Computed values

crystal; space group; functional; remark; average volume per atom [Å^3/atom]; expt.
NiFe₅Hf₆; No. 71; SevenNet-0 (machine-learned potential); doubtful: it relaxed to a cell whose proportions differ from the given one's by over 8%; 15.6; -
Pd2Au2Ag3; C2/m; PBEsol; -; 16.1; -
Hg₈S₆TeSe; No. 8; Stillinger-Weber (force field); -; 26.4; -
BiGa₃; No. 194; PET-OMat-S (machine-learned potential); -; 23.6; -
CoCu3; C2/m; MEAM (force field); -; 11.8; -
Sn₂InPd₃; No. 63; PBEsol; -; 19.8; -
PtPd₃Si₄; No. 6; PBEsol; -; 14.6; -
SrLi₂GeS₄; No. 121; PBEsol; -; 20.4; volume 20.73 Å³/atom (293 K, diffraction)
AlAg₂F₅; No. 71; PET-MAD-S 1.6 (machine-learned potential); -; 12.9; -
W₂BaO₆; No. 162; SOGGA; -; 15.2; -
Co₅MnV₂Ta₄; No. 38; r2SCAN; -; 13.2; -
Fr2Se; Fm-3m; PET-MAD-S 1.6 (machine-learned potential); -; 50.3; -
Cu2NiIn; P4/nmm; PBEsol; -; 13.2; -
Ga₄InAsSb₄; No. 8; r2SCAN; -; 28.7; -
CuPtLa₂Mg₄; No. 38; PET-OMAD-S (machine-learned potential); -; 22.8; -
Co₃Si₃Ge; No. 8; HSE06; -; 12.5; -
artroeite (H₂PbAlO₂F₃); -; r2SCAN; -; 11.0; volume 11.03 Å³/atom (diffraction)
GaIn₄P₃Sb₂; No. 44; r2SCAN; -; 28.1; -
Hf₂MnIn₂S₆; No. 12; r2SCAN; -; 24.0; -
InRbCsBr₅; No. 47; PBEsol+D3; -; 37.8; -
Ga₃Al₅P₄As₄; No. 8; r2SCAN+D4; -; 21.9; -
GaLa₅Se₄; No. 87; r2SCAN; -; 29.2; -
infinite-layer CuCaO₂; -; LDA; -; 11.1; -
zinc metatitanate (ZnTiO₃); No. 36; r2SCAN+rVV10; -; 10.4; -
CaMgAg2Au3; C2; HSE12s; -; 20.0; -
Au₄PtFe; No. 12; PBEsol; -; 15.9; -
La₅BaSb₆; No. 12; r2SCAN; -; 36.6; -
ordered Cd₀.₂Zn₀.₈Te; No. 8; r2SCAN; -; 29.8; -
Al₄Ru₅Ti; No. 123; r2SCAN; -; 13.5; -
Bi₂MgBaO₅; No. 71; r2SCAN; -; 14.9; -
AlIr₂TiY; No. 119; r2SCAN; -; 18.4; -
roterbärite (BiPdCuSe₃); -; HSE06; -; 23.6; volume 22.66 Å³/atom (diffraction)